Simulation summary

Formula & Symmetry & System & Method & Remark & Result & expt. \\
\hline
Mo2Se3Te & P3m1 & +1.6% biaxial strain in the (0001) plane, other dimensions held & rev-vdW-DF2 & - & orientationally averaged effective hole mass (harmonic average) 1.085 m₀; energy difference ΔE with respect to the unstrained lattice 6.567 meV/atom; average in-plane stress (σ$_{xx}$ + σ$_{yy}$)/2 (tensile > 0) 3.050 GPa & - \\
D022 ZrAl3 & I4/mmm & - & PET-MAD-S 1.6 (machine-learned potential) & - & lowest Γ-point phonon frequency excluding acoustic modes (imaginary reported as negative) 120.2 1/cm & - \\
rock-salt NbC & Fm-3m & - & DFT-LDA & - & atomic volume 10.8 Å^3/atom & volume = 11.16 Å³/atom (diffraction) \\
Ca$_{2}$SnTiO$_{6}$ & Pmm2, no. 25 & - & rigid-ion Morse (force field) & doubtful; without LO-TO splitting & highest-frequency Γ mode without LO–TO splitting 836 1/cm & - \\
GeSi$_{5}$C$_{5}$Sn & R3, no. 146 & +2% equibiaxial strain in (0001), other strain components zero & GGA-PBEsol & - & orientationally averaged effective hole mass (harmonic average) 0.638 m₀; energy difference ΔE with respect to the unstrained lattice 13.68 meV/atom; average in-plane stress (σ$_{xx}$ + σ$_{yy}$)/2 (tensile > 0) 8.159 GPa & - \\
Ba$_{3}$Zr$_{2}$O$_{7}$ & I4/mmm, no. 139 & [110]–[001] shear strain: +1.5% & GGA-PBEsol & - & average nearest-neighbor distance ⟨d$_{NN}$⟩ 2.256 Å; minimum first-shell distance around O 2.087 Å; longest center-to-vertex distance in the O coordination polyhedron 2.119 Å & - \\
LuCu$_{2}$InO$_{4}$ & P$\bar{3}$m1, no. 164 & - & GGA-PBE & - & mass density 6.843 g/cm3; average nearest-neighbor distance ⟨d$_{NN}$⟩ 1.936 Å; unit-cell parameter a 3.416 Å; c-axis lattice parameter 11.55 Å & - \\
SbRb$_{3}$ & Fm$\bar{3}$m, no. 225 & lattice parameters set to SbK$_{3}$ values & GW (G₀W₀@PBE) & - & computed energy band gap 1.74 eV & unstrained SbRb3 (β, Fm-3m): band gap = 1.0 eV \\
FeCoPtNi & Pmmm, no. 47 & - & EAM (force field) & - & atomic volume 11.7 Å^3/atom & - \\
Ga$_{2}$Te$_{5}$ (digallium pentatelluride) & I4/m, no. 87 & - & GGA-PBEsol & - & lowest Γ-point phonon frequency excluding acoustic modes (imaginary reported as negative) 60.69 1/cm & - \\
Pb3S2Se & P2/m & - & PET-OMat-S (machine-learned potential) & - & G$_{VRH}$ 24.92 GPa; Young's modulus (Voigt–Reuss–Hill average) 64.09 GPa; Poisson's ratio from the Hill-averaged bulk and shear moduli 0.286; v$_{L}$ (polycrystal) 3.322 km/s; transverse elastic wave velocity in the polycrystal 1.818 km/s; Debye temperature Θ$_{D}$ from the average sound velocity 198.6 K & - \\
Ge$_{2}$S$_{3}$Se & - & isolated sheet & DFT-LDA & doubtful & electron affinity χ 5.97 eV & - \\